Cr2HfZrN4 (P2/m)
functional: GGA-PBE
net spin moment: 0.51 μ_B/atom

Pd$_{2}$LaGe$_{2}$ (No. 139), external pressure of 6 GPa
functional: PET-MAD-S 1.6 (machine-learned potential)
remark: without LO-TO splitting
highest-frequency Γ mode without LO–TO splitting: 241 1/cm

NiCoGeSi (No. 6), uniaxially strained by +1% along [001]
functional: GGA-PBEsol
electronic DOS in a window of about ±0.2 eV centered on the Fermi energy: 0.371 states/eV per atom
strain-induced change in total energy: 0.496 meV/atom
σ$_{uniaxial}$ (tensile > 0): 1.523 GPa

hexagonal CdS
functional: GGA-PBEsol
elastic stiffness coefficient c$_{33}$: 95.71 GPa
elastic stiffness coefficient c$_{44}$: 15.01 GPa
ν$_{H}$: 0.371
longitudinal sound velocity v$_{l}$ (polycrystalline): 4.188 km s⁻¹
v$_{t}$ (polycrystal): 1.893 km s⁻¹
Debye temperature derived from elastic moduli: 217.9 K
experiment: C33 93.8 GPa, C44 15.3 GPa (greenockite, single crystal, 298 K, constant electric field), Poisson's ratio 0.38 (hexagonal, 293 K, polycrystal average from single-crystal data), longitudinal speed of sound 4.24 km/s (wurtzite), transverse speed of sound 1.8 km/s (300 K), Debye temperature 215 K (hexagonal)

AlB3N3P (Cm)
functional: GGA-PBEsol
calculated bandgap energy: 0.43 eV

GaSnSbSe$_{4}$, two-dimensional structure
functional: GGA-PBE
average nearest-neighbor distance ⟨d$_{NN}$⟩: 2.792 angstrom
vertical distance between the top and bottom atoms: 10.06 angstrom
a-axis lattice constant: 4.002 angstrom
mean distance d$_{avg}$ of the 6 nearest atoms from the Ga site: 2.741 angstrom

Si$_{5}$C$_{3}$ (No. 6)
functional: PBEsol+D3
electronic DOS in a window of about ±0.2 eV centered on the Fermi energy: 0.249 states/eV per atom

Tl2InI3 (Cmmm), at 4.5 GPa
functional: LAK
harmonic average of the effective mass of holes over crystal directions: 0.276 m0

HfTaNb2N4 (Pmm2), -1.5% biaxial strain in the (001) plane
functional: DFT-LDA
remark: doubtful
strain-induced change in total energy: 10.49 meV/atom

MoTiN$_{2}$O$_{2}$ (No. 12), (010) in-plane biaxial strain of -0.5%
functional: GGA-PBE
calculated bandgap energy: 1.46 eV

ZnPdMn$_{2}$ (No. 123), (001) in-plane biaxial strain of +1.2%
functional: PET-OMat-S (machine-learned potential)
remark: not the ground state
strain-induced change in total energy: 1.331 meV/atom
mean in-plane stress σ$_{∥}$ (positive = tensile): 1.226 GPa

Se (No. 55)
functional: HSEsol
calculated bandgap energy: 0.00 eV
experiment: Se (hexagonal tellurium structure): band gap 1.8 eV (298 K)

V$_{2}$AgLaO$_{6}$ (No. 123), external pressure of 8 GPa
functional: LAK
electronic DOS in a window of about ±0.2 eV centered on the Fermi energy: 0.233 states/eV per atom
highest spin moment of any atom: 1.053 Bohr magnetons

Lu$_{2}$YScO$_{6}$ (No. 155)
functional: GGA-PBEsol
theoretical density: 7.287 g/cm^3
average nearest-neighbor distance ⟨d$_{NN}$⟩: 2.076 angstrom
a-axis lattice constant: 5.682 angstrom
length of lattice vector c: 14.18 angstrom
mean distance d$_{avg}$ of the 3 nearest atoms from the Sc site: 1.992 angstrom

Al$_{4}$Y$_{4}$Ge$_{3}$Si (No. 38), (001) in-plane biaxial strain of +2%
functional: GGA-PBEsol
a-axis lattice constant: 11.66 angstrom
length of lattice vector b: 4.096 angstrom
length of lattice vector c: 10.16 angstrom
theoretical density: 4.859 g/cm^3
average nearest-neighbor distance ⟨d$_{NN}$⟩: 2.779 angstrom
shortest Ge nearest-neighbour distance: 2.724 angstrom

B$_{2}$NP (No. 8)
functional: GFN1-xTB (tight binding)
longitudinal sound velocity v$_{l}$ (polycrystalline): 12.18 km s⁻¹
v$_{t}$ (polycrystal): 7.534 km s⁻¹
Debye temperature derived from elastic moduli: 1195 K

FePd$_{3}$ (No. 12), at the lattice parameters of Ni$_{3}$Fe
functional: WC
net spin moment: 0.80 μ_B/atom
experiment: unstrained FePd3 (Pm-3m): saturation moment per atom 1.1 μB (magnetic induction)

Zn$_{4}$SSe$_{2}$Te (No. 39)
functional: PET-OMat-S (machine-learned potential)
enthalpy of formation: -0.65 eV/atom

Ti$_{3}$Ba$_{4}$O$_{10}$ (No. 64)
functional: GGA-PBEsol
a-axis lattice constant: 5.646 angstrom
length of lattice vector b: 5.651 angstrom
length of lattice vector c: 29.14 angstrom
theoretical density: 6.092 g/cm^3
average nearest-neighbor distance ⟨d$_{NN}$⟩: 2.135 angstrom
shortest Ba nearest-neighbour distance: 2.723 angstrom

ZrSe$_{2}$, two-dimensional structure
functional: r2SCAN meta-GGA
CBM depth below vacuum: 5.12 eV

Al$_{2}$ScYO$_{6}$ (No. 164), (10$\bar{1}$0) in-plane biaxial strain of +1%
functional: GGA-PBE
conduction-band effective mass: 0.42 m0

ZrSSe, two-dimensional structure, +3% in-plane biaxial strain
functional: HSE06@PBE
remark: doubtful
CBM depth below vacuum: 4.46 eV

NbCs$_{3}$O$_{8}$ (No. 121)
functional: revTPSS
average volume per atom: 19.6 A^3/atom

AlZn$_{2}$Ni$_{3}$ (No. 123), uniaxially strained by -1.2% along [110]
functional: GGA-PBE
calculated bandgap energy: 0.00 eV

AlCoRuNb (No. 99), (001) in-plane biaxial strain of -2.4%
functional: GGA-PBEsol
wavenumber of the lowest-lying optical phonon at the Brillouin zone centre (negative if imaginary): 164.2 1/cm

NbVN2 (P4/mmm)
functional: AM05
calculated bandgap energy: 0.00 eV

GeTa$_{4}$C$_{4}$Sn (No. 156)
functional: AM05
electronic DOS in a window of about ±0.2 eV centered on the Fermi energy: 0.297 states/eV per atom

Ge$_{3}$SnTi$_{2}$O$_{9}$ (No. 123)
functional: MACE-MPA-0 (machine-learned potential)
wavenumber of the lowest-lying optical phonon at the Brillouin zone centre (negative if imaginary): -258.4 1/cm

shandite-type In$_{2}$Co$_{3}$S$_{2}$, +1.5% shear, axes [0001] and [11$\bar{2}$0]
functional: GGA-PBEsol
average nearest-neighbor distance ⟨d$_{NN}$⟩: 2.281 angstrom
shortest In nearest-neighbour distance: 2.620 angstrom
maximum distance from In to its first-shell neighbors: 2.711 angstrom

perovskite ScLaO$_{3}$, ε$_{biax}$ = +2% in the (001) plane, all other strains zero
functional: GGA-PBE
calculated minimum vertical band gap: 3.948 eV
experiment: unstrained ScLaO3 (Pnma): band gap 6.0 eV (onset of optical conductivity)

TiAl$_{2}$PbO$_{6}$ (No. 121)
functional: GGA-PBEsol
remark: doubtful
harmonic average of the effective mass of holes over crystal directions: 0.781 m0

WMoS4 (P-6m2), -1% biaxial strain in the (0001) plane
functional: PBE+D3(BJ)
average volume per atom: 17.0 A^3/atom